DFT results

Compound; Space group; System; Theory; Bulk modulus [GPa]; experiment
rock-salt LiBr; Fm-3m; -; LDA; 33; bulk modulus = 23.8 GPa
corundum-type V2O3; -; -; PET-OMat, Reuss's bound at 300 K, on a structure that the potential relaxed and DFT didn't; 189; bulk modulus = 168.3 GPa (α-Al2O3 type (trigonal), single crystal, 273 K, adiabatic, Hill average, ultrasonic pulse)
ZnTe; -; -; r2SCAN; 50; bulk modulus = 51 GPa (cubic ZnS type, mean cation polyhedral modulus, equals crystal's by symmetry)
NaCl-type BaS; -; -; r2SCAN; 44; bulk modulus = 55.1 GPa (powder, isothermal, pressure derivative assumed 5.5, static compression)
brownmillerite Sr2Co2O5; Ima2, #46; -; optB86b-vdW; 109; -
NiSO4·H2O; C2/c; -; vdW-DF-cx, Reuss's bound, as under hydrostatic pressure; 64; bulk modulus = 60 GPa (monoclinic kieserite type (alpha), high-pressure crystallography)
fluorite-type SrCl2; Fm-3m, #225; based on the r²SCAN-rVV10 crystal structure; RPA; 40; bulk modulus = 36 GPa (fluorite, 298 K, isothermal, from single-crystal constants, Brillouin scattering elastic constants)
otavite (CdCO3); R-3c, #167; -; optB88-vdW; 100; bulk modulus = 97 GPa (calcite structure, powder, 300 K, high-pressure energy-dispersive XRD)
AlB2-type ZrB2; -; -; HSE06+D3; 268; bulk modulus = 240.1 GPa (single crystal, 300 K, rectangular parallelepiped resonance)
NaTl-type LiIn; -; -; optB88-vdW; 33; bulk modulus = 39 GPa (NaTl type)
CsCl-type CsI; -; -; HSE06+D3; 14; bulk modulus = 12.4 GPa (298 K, adiabatic)
Cr2GeC MAX phase; -; -; PBEsol; 208; bulk modulus = 182 GPa (MAX phase)